Computed values

Compound; Space group; Case; Functional; Volume [Å³ per atom]; experiment
kesterite-type Cu2ZnSnS4; -; -0.75% uniaxial strain along [001]; DFT (PBEsol); 19.4; unstrained Cu2ZnSnS4 (I-4): volume = 20.02 Å³/atom (293 K, diffraction)
HfCo6Ge6; P6/mmm; -2.4% uniaxial strain along [1-100]; DFT (PBE); 13.1; -